Calculated properties

With HSE06+D3, we obtain for IOF3 (P212121) a calculated bandgap energy of 5.00 eV.
Calculations on AlCuRb2P2 (P42/m) with HSE06 yield a calculated bandgap energy of 2.24 eV.
With DD-RSH-CAM with spin-orbit coupling, we obtain for vacancy-ordered double perovskite cesium tellurium iodide a calculated bandgap energy of 2.12 eV. Experiment gives Cs2TeI6 (Fm-3m) an optical gap of 1.5 eV (powder, 300 K, UV-visible absorption onset).
Calculations on K2AgSbI6 (P-3) with r2SCAN+rVV10 yield a calculated bandgap energy of 2.62 eV.
With PBE, we obtain for 3C-SiC (F-43m) a calculated bandgap energy of 1.37 eV. In experiments on it, the band gap is 2.2 eV (3C, 298 K).
With GW (G0W0@HSE06), we obtain for Ba5H2Se3F10 (P1) a calculated bandgap energy of 3.46 eV.
Calculations on LiCsAs2O6 (P1) with DD-r2SCANH with spin-orbit coupling yield a calculated bandgap energy of 7.57 eV.
With r2SCAN, we obtain for MnSnS3 (R3c) a calculated bandgap energy of 0.30 eV.
With r2SCAN, we obtain for potassium hexafluorotantalate (KTaF6) (P-31c) a calculated bandgap energy of 7.29 eV.
With r2SCAN, we obtain for CuLi2Sb (F-43m) a calculated bandgap energy of 0.76 eV.
With HSE06, we obtain for CdMgRb2H6 (Fm-3m) a calculated bandgap energy of 1.41 eV.
Calculations on Bi2Mg2LiNa (P-3m1) with HSE06 yield a calculated bandgap energy of 0.72 eV.
With r2SCAN, we obtain for Ni2VTiSi2 (P21/m) (spin polarisation off) a calculated bandgap energy of 0.00 eV.
With PBE, we obtain for Na2BeF4 (Fddd) a calculated bandgap energy of 6.57 eV.
With r2SCAN, we obtain for tantalum dioxyfluoride (TaO2F) (P3121) a calculated bandgap energy of 3.67 eV. In experiments on TaO2F (Pm-3m), the optical gap is 4.1 eV (powder, diffuse reflectance).
With HSE06, we obtain for CrIBr2 (P-1) a calculated bandgap energy of 2.41 eV.